First-principles data

1. Ge2Sb2TeSe4 (P-3m1): HSE06+D3 calculated minimum vertical gap between the valence and conduction bands 0.60 eV, density 6.30 g/cm³
2. chalcopyrite CuGaS2: HSEsol calculated minimum vertical gap between the valence and conduction bands 2.20 eV, density 4.47 g/cm³, E_compound − E_competing phases -115 meV atom⁻¹; vs observed: band gap 2.43 eV (chalcopyrite), density 4.35 g/cm³ (gallite, calculated from X-ray cell)
3. TlPb6BiNiSi6O21 (R32): DFT-HSE06 calculated minimum vertical gap between the valence and conduction bands 3.54 eV
4. La4BiO4I (Cmmm): DFT-r2SCAN calculated minimum vertical gap between the valence and conduction bands 1.87 eV
5. KLiO (Cmce): DFT-HSE06 calculated minimum vertical gap between the valence and conduction bands 4.12 eV
6. ordered Hf0.3Ti0.7O2 (P2/c): HSEsol calculated minimum vertical gap between the valence and conduction bands 4.41 eV, calculated E_g^SOC 4.38 eV, density 6.49 g/cm³, E_compound − E_competing phases 19 meV atom⁻¹
7. calcite CaCO3 (R-3c): DFT-r2SCAN calculated minimum vertical gap between the valence and conduction bands 5.91 eV
8. B4As3P (Pmn21): DFT-r2SCAN calculated minimum vertical gap between the valence and conduction bands 1.32 eV
9. BaYAlTiO6 (Cm): HSEsol calculated minimum vertical gap between the valence and conduction bands 3.72 eV, density 5.93 g/cm³, E_compound − E_competing phases 79 meV atom⁻¹
10. CaSnN2 (R-3m): DFT-HSE06 calculated minimum vertical gap between the valence and conduction bands 2.90 eV; vs observed: band gap 2.3 eV (UV-vis diffuse reflectance)
11. AlWSi2ON4F (R3m): DFT-r2SCAN calculated minimum vertical gap between the valence and conduction bands 2.59 eV
12. Cs4CdGa12Bi6P4 (I-43m): DFT-HSE06 calculated minimum vertical gap between the valence and conduction bands 0.84 eV
13. InAlO3 (P63/mmc): DFT-HSE06 calculated minimum vertical gap between the valence and conduction bands 4.44 eV, calculated E_g^SOC 4.11 eV, density 5.83 g/cm³, E_compound − E_competing phases 36 meV atom⁻¹
14. HfNb4O8 (P63/mmc): DFT-HSE06 calculated minimum vertical gap between the valence and conduction bands 1.97 eV, calculated E_g^SOC 1.55 eV, density 7.21 g/cm³, E_compound − E_competing phases 65 meV atom⁻¹
15. LiZnSCl (R3m): DFT-HSE06 calculated minimum vertical gap between the valence and conduction bands 3.98 eV
16. PtI2 (Cmce): DFT-r2SCAN calculated minimum vertical gap between the valence and conduction bands 0.18 eV
17. LiBiO3 (R-3): DFT-HSE06 calculated minimum vertical gap between the valence and conduction bands 2.85 eV; vs observed: LiBiO3 (Pccn): optical gap 1.8 eV (diffuse reflectance)
18. Ti3TaFe2NiIrAs4 (Pmm2): DFT-HSE06 calculated minimum vertical gap between the valence and conduction bands 1.55 eV
19. GaAs: HSE06+D3 calculated minimum vertical gap between the valence and conduction bands 1.61 eV, calculated E_g^SOC 1.49 eV, density 5.44 g/cm³, E_compound − E_competing phases -423 meV atom⁻¹; vs observed: band gap 1.42 eV (300 K, bulk), density 5.31 g/cm³ (zincblende, 300 K)
20. ErBiO4 (P2/c): DFT-HSE06 (remark: 4f levels left out) calculated minimum vertical gap between the valence and conduction bands 2.18 eV
21. CuAl3P2Se2 (P-4m2): DFT-HSE06 calculated minimum vertical gap between the valence and conduction bands 1.89 eV, calculated E_g^SOC 1.85 eV
22. HgCdTe2 (P-4m2): DFT-HSE06 calculated minimum vertical gap between the valence and conduction bands 0.72 eV, calculated E_g^SOC 0.42 eV
23. BaCaYInTe4 (P2/m): DFT-HSE06 calculated minimum vertical gap between the valence and conduction bands 1.82 eV
24. ordered Hg0.75Zn0.25S (Pmn21): DFT-HSE06 calculated minimum vertical gap between the valence and conduction bands 1.07 eV